First-principles data

HfZrV2Se8 in P2/m by r²SCAN+D3(BJ) (remark: doubtful: the cells may be in different spin or electronic states, so their differences needn't come from the stated change) => electronic density of states near the Fermi level (within about 0.4 eV) 0.412 states/eV per atom, spin polarization around the Fermi energy 71.15 %, largest local magnetic moment (spin contribution) 1.465 μ_B
Ga2AsBi in I-42d, at 1.5 GPa by hybrid DFT (HSE06) => calculated electronic band gap 0.00 eV
As2PbSn in R3m, [11-20], [1-100] shear strain component = +1.2% by r²SCAN+rVV10 => electronic density of states near the Fermi level (within about 0.2 eV) 0.418 states/eV per atom, Fermi-surface average of vF 7.864 10⁵ m/s, strain energy per atom 0.369 meV/atom, shear stress 0.387 GPa
AuCuNiSr in Pm by DFT (LDA) => electronic density of states near the Fermi level (within about 0.2 eV) 0.476 states/eV per atom
Cd2MnO3 in P-3m1 by DFT (r2SCAN) => formation enthalpy -1.47 eV/atom
CoNiPt6 in I4/mmm by DFT (r2SCAN) => volumetric mass density 18.64 g/cm3, mean NN distance 2.650 Å, lattice parameter a 3.876 Å, c-axis length 15.28 Å, mean bond length between the Co site and its 12 nearest neighbours 2.660 Å
Al4Co3Pt in P4/mmm, -0.75% [110] uniaxial strain by DFT (LDA) => electronic density of states near the Fermi level (within about 0.2 eV) 0.310 states/eV per atom, strain energy per atom 0.428 meV/atom, uniaxial stress σ (positive in tension) -1.990 GPa
AgGaP2Se6 in P-31c, +0.5% biaxial strain in the (0001) plane by r²SCAN+D3(BJ) => volume 23.6 Å^3/atom; vs measured: unstrained AgGaP2Se6 (P-31c): volume = 23.44 Å³/atom (diffraction)
CaIr2Al7 in I4/mmm by DFT-PBEsol => bulk modulus B 99 GPa
α-manganese(II) sulfate by DFT (r2SCAN) => lattice parameter a 5.280 Å, lattice parameter b 8.050 Å, c-axis length 6.780 Å, volumetric mass density 3.480 g/cm3, mean NN distance 1.577 Å, shortest O–X distance (X in the first shell) 1.457 Å; vs measured: a = 5.267, b = 8.046, c = 6.848 Å (diffraction, on the paper's own axes), density = 3.47 g/cm³ (α, X-ray density, from lattice constants)
Sb4Se7Si in P-3m1, with the lattice vectors of SiSb4Te7 by rev-vdW-DF2 => calculated electronic band gap 0.00 eV
Co4Pd3Ni3 in P3m1 by DFT (r2SCAN) => lattice parameter a 2.601 Å, c-axis length 20.75 Å, volumetric mass density 9.983 g/cm3, mean NN distance 2.489 Å
Co2Mn2Y in I4/mmm by MACE-MPA-0 (machine-learned potential) (remark: not the ground state) => softest optical mode frequency at q = 0 (negative if unstable) 119.8 cm⁻¹
Ca2Ge3O8 in C2/m by WC => conduction-band effective mass 0.37 m₀
C6H18I2N2Pd in C2/m by r²SCAN+rVV10 => conduction-band effective mass 0.57 m₀
MgTe (magnesium telluride) in P4_2/mnm, -0.5% [100] uniaxial strain by hybrid DFT (HSE06) => onset energy of strong light absorption (abs. coeff. 10/μm) 4.191 eV, spectral reflectance at 589 nm 15.65 %, n at 589 nm 2.309, extinction coefficient at 589 nm 0.000, n at 193 nm 2.178, extinction coefficient at 193 nm 2.131
AlSbSe4 in P2/m by r²SCAN+D3(BJ) => volume 24.3 Å^3/atom
Ag5NiSn2 in R3m by DFT (r2SCAN) (remark: doubtful: it includes the strain energy of another functional's geometry) => formation enthalpy 0.09 eV/atom
Mg4Au3Pb in R-3m by hybrid DFT (HSE06) => calculated electronic band gap 0.00 eV
RbPbGeO3F in P-6m2 by DFT (r2SCAN) => volume 20.1 Å^3/atom
Al4As4GaSb in Imm2, -1.5% (001) biaxial strain by SCAN+rVV10 => calculated electronic band gap 1.17 eV
BaO6SrZr2 in P4/mmm by DFT-PBEsol => formation enthalpy -3.39 eV/atom
Mo4Ru6CoNi in Cm, -1.5% uniaxial strain along [001] by DFT (r2SCAN) => electronic density of states near the Fermi level (within about 0.4 eV) 0.985 states/eV per atom, strain energy per atom 2.962 meV/atom, uniaxial stress σ (positive in tension) -4.511 GPa
PbP2O6F2 in P-3 by DFT (LDA) (remark: doubtful) => orientationally averaged effective hole mass (harmonic average) 5.271 m₀
Ag3F7Ge in R3m by DFT-PBEsol => volume 12.9 Å^3/atom
TlTe (thallium monotelluride) in I4/mcm by DFT (r2SCAN) => volumetric mass density 8.026 g/cm3, mean NN distance 3.097 Å, lattice parameter a 8.623 Å, c-axis length 7.390 Å, mean bond length between the Te site and its 2 nearest neighbours 2.911 Å; vs measured: TlTe (tetragonal, I4/mcm): density = 8.42 g/cm³
CdNi6Ta in P4/mmm, -1% (001) biaxial strain by DFT-PBEsol => spectral reflectance at 589 nm 63.11 %, n at 589 nm 2.876, extinction coefficient at 589 nm 4.020, n at 193 nm 1.189, extinction coefficient at 193 nm 2.008
Cu2GdP2 in I4/mmm by DFT-PBEsol => volumetric mass density 7.557 g/cm3, mean NN distance 2.468 Å, lattice parameter a 3.776 Å, c-axis length 10.67 Å, mean bond length between the Cu site and its 4 nearest neighbours 2.345 Å
Ag5CuLa4 in Amm2 by DFT (r2SCAN) => volumetric mass density 7.479 g/cm3, mean NN distance 2.896 Å, lattice parameter a 4.741 Å, lattice parameter b 3.824 Å, c-axis length 28.37 Å, mean bond length between the Cu site and its 3 nearest neighbours 2.632 Å
GeO3Pd in C2/m by r²SCAN+rVV10 => volumetric mass density 6.262 g/cm3, mean NN distance 1.830 Å, lattice parameter a 12.34 Å, lattice parameter b 3.051 Å, c-axis length 6.554 Å, angle between the a and c axes of the conventional cell 102.5 deg
Na2HgSiSSe3 in Cm, on the lattice of Ag2HgSiSSe3 by r²SCANh => calculated electronic band gap 1.86 eV
O2SbTi3 in P-3m1, P = 12 GPa by HISS => calculated electronic band gap 0.00 eV